| Compound | Symmetry | Case | Method | Remark | Highest Γ-point phonon frequency [cm⁻¹] | experiment |
|---|---|---|---|---|---|---|
| bct Si | I4/mmm, No. 139 | at 2 GPa | r2SCAN | without LO-TO splitting | 556 | Si (diamond cubic, Fd-3m) at ambient pressure: highest zone-centre phonon 520.4 cm⁻¹ (Raman spectroscopy) |
| Sr3Ca3Pt3Ag2Au | C2 | +1.2% biaxial strain in the (100) plane | PET-OMat-S (machine-learned potential) | without LO-TO splitting | 173 | - |
| A15 V3Ga | Pm-3n, No. 223 | -3% biaxial strain in the (001) plane | HSE06 | without LO-TO splitting | 282 | - |
| TeP2O6F2 | P-3 | +1% biaxial strain in the (0001) plane, other dimensions held | HSE06+D3 | without LO-TO splitting | 1089 | - |